Computed values

r2SCAN run on trigonal Cs4Li2S9Sc4 (P3m1, No. 156) finished: V/N = 24.7 Å³/atom
r2SCAN run on SrSn2P2 (P63/mmc) finished: V/N = 31.6 Å³/atom
r²SCAN+rVV10 run on monoclinic SSe2Zr (P21/m, No. 11) finished: V/N = 22.8 Å³/atom
r2SCAN run on orthorhombic B2CTi2Zr (Cmmm, No. 65) finished: V/N = 11.6 Å³/atom
r²SCAN+U run on rhombohedral cobalt metastannate (CoSnO3) (R-3, No. 148) finished: V/N = 11.4 Å³/atom
PBE run on Sr2MgMoO6 (C2/m) finished: V/N = 12.6 Å³/atom; vs experiment: Sr2MgMoO6 (P-1): volume = 12.29 Å³/atom (diffraction)
r²SCAN+rVV10 run on monoclinic AlNaO6Pt2 (C2, No. 5) finished: V/N = 12.7 Å³/atom
PBE run on monoclinic sulphuric acid (H2SO4) (C2/c, No. 15) finished: V/N = 14.0 Å³/atom
PBE run on Y2Ge2O7 (C2/m) finished: V/N = 14.5 Å³/atom; vs experiment: Y2Ge2O7 (P43212): volume = 13.01 Å³/atom (295 K, diffraction)
r²SCAN+rVV10 run on monoclinic ClP8 (C2/m, No. 12) finished: V/N = 20.8 Å³/atom
r2SCAN run on KCrO2 (I-42d) finished: V/N = 15.0 Å³/atom; vs experiment: KCrO2 (R-3m): volume = 11.97 Å³/atom (diffraction)
r²SCAN+rVV10 run on monoclinic ISeV (P21/m, No. 11) finished: V/N = 27.1 Å³/atom
r²SCAN+U run on monoclinic CoO7S2 (C2, No. 5) finished: V/N = 12.2 Å³/atom
HSE06+D3 run on LuBi3O4Se2 (Cm) finished: V/N = 17.1 Å³/atom
PBE run on tetragonal Ba2OTe (P4/nmm, No. 129) finished: V/N = 32.7 Å³/atom; vs experiment: volume = 31.49 Å³/atom (200 K, diffraction)
r²SCAN+U run on tetragonal FeLiMg2O4 (I4/mmm, No. 139) finished: V/N = 9.1 Å³/atom
r2SCAN run on tetragonal CFeTa (P4/nmm, No. 129) finished: V/N = 11.6 Å³/atom
r²SCAN+rVV10 run on tetragonal CdSiTe4Tl2 (I-42m, No. 121) finished: V/N = 31.5 Å³/atom
PBEsol run on Ni2TiSn (Fm-3m) finished: V/N = 13.8 Å³/atom; vs experiment: volume = 14.11 Å³/atom (diffraction)
r2SCAN run on cubic LiNdPb6 (Fm-3m, No. 225) finished: V/N = 28.9 Å³/atom
r²SCAN+U run on monoclinic NaO4V2 (P21/m, No. 11) finished: V/N = 11.9 Å³/atom; vs experiment: NaO4V2 (C2/c): volume = 11.58 Å³/atom (293 K, diffraction)
PBE run on rhombohedral ILuS (R-3m, No. 166) finished: V/N = 33.2 Å³/atom
r²SCAN+rVV10 run on Li4TlI5 (I4/m) finished: V/N = 30.5 Å³/atom
PBE run on tetragonal AuF6Na (P42/mcm, No. 132), NSP calculation finished: V/N = 15.0 Å³/atom